First-principles data

crystal	space group	system	functional	cell volume per atom [Å³ per atom]	measured
alpha-B	R-3m	+3% uniaxial strain along [1-100]	PET-MAD-S 1.6 (machine-learned potential)	7	unstrained B (R-3m): volume 7.32 Å³/atom (diffraction)
ordered Ge0.25Si0.75O2	C2/m, monoclinic	-2.4% biaxial strain parallel to (001)	PBEsol	8	-
SnO2	P4_2/nmc, tetragonal	-	PET-OMat-S (machine-learned potential)	12	SnO2 (P42/mnm): volume 11.97 Å³/atom (diffraction)
VTaC2	P4/mmm, tetragonal	-	PBEsol	10	-